Task: estimate the GGA-PBE result for the (110) surface of Ru2PtNi (P4mm) (3.8 Å film).
Answer: near-Fermi-level density of states (DOS, window half-width ≈ 0.2 eV) 1.565 states/eV per atom

Task: estimate the GGA-PBEsol result for Zn2SrP2 (P-3m1).
Answer: theoretical max. energy gap near EF 0.702 eV and theoretical HOMO-LUMO gap 0.702 eV
Measurements on it find an optical gap of 1.7 eV (an indirect gap, at an unstated temperature, from a diffuse-reflectance Tauc plot, on a powder).

Task: estimate the SevenNet-0+D3(BJ) (machine-learned potential) result for a neutral vacant oxygen site (site 4 of 4) in GeSi3O8 (C2) (24-atom cell, from the pure elements).
Answer: defect formation energy 5.3 eV

Q: What does r²SCAN+D3(BJ) give for Sn3HfSe2S6 (C2/m) (remark: doubtful)?
A: The harmonic mean of the directional hole effective masses is 0.561 m_e.

Task: estimate the GGA-PBE result for the (100) surface of ε-Ag3Sn (Pmmn) (4.9 Å film).
Answer: near-Fermi-level density of states (DOS, window half-width ≈ 0.2 eV) 0.532 states/eV per atom

Q: What does GGA-PBE give for a 2D form of rhombohedral tungsten disulfide (2 layers)?
A: The theoretical electronic band gap is 1.4 eV.
When WS2 (R3m) is measured, the optical gap is 2.12 eV (nanostructure, 1 layer, 12 K, reflection contrast).

Task: estimate the WC result for a (100) slab of PbMg (about 11 Å thick (on the ordered crystal's own axes), with In for the outermost Mg).
Answer: near-Fermi-level density of states (DOS, window half-width ≈ 0.2 eV) 0.415 states/eV per atom

Q: What does GGA-PBEsol give for indium on the titanium site (site 1 of 2) in BST50 (P4mm) (1 in 8)?
A: The substitution energy is 6.8 eV.

Q: What does PET-OMat-S (machine-learned potential) give for MnZrBa2O6 (P4/mmm) (remark: not the ground state)?
A: The mean atomic volume is 14 Å3/atom.

Task: estimate the LDA result for the neutral oxygen interstitial in cubic dititanium carbide (24-atom cell).
Answer: near-Fermi-level density of states (DOS, window half-width ≈ 0.4 eV) 0.522 states/eV per atom

Q: What does GGA-PBEsol give for a neutral vacant titanium site (7-fold site) in Ti2Ag2SiGe (Pmn2_1) (24-atom cell, from the pure elements)?
A: The defect formation energy is 1.9 eV.

Task: estimate the MACE-MPA-0 (machine-learned potential) result for a neutral vacant germanium site in rutile germania (24-atom cell, O-rich).
Answer: defect formation energy 5.3 eV

Q: What does WC give for GaInS2 (Pmn2_1)?
A: The average electron effective mass is 0.29 m_e.

Q: What does LDA give for a sheet of AgSbBr4 (P2/m) (2 layers)?
A: The ionization energy is 6.2 eV.

Task: estimate the revPBE result for rhombohedral BTO.
Answer: mean atomic volume 14 Å3/atom
Experiment gives it a volume of 12.84 Å³/atom (diffraction).

Q: What does MS2 give for a (11-20) slab of Al2PAs (R3m) (17.9 Å film)?
A: The theoretical electronic band gap is 1.3 eV.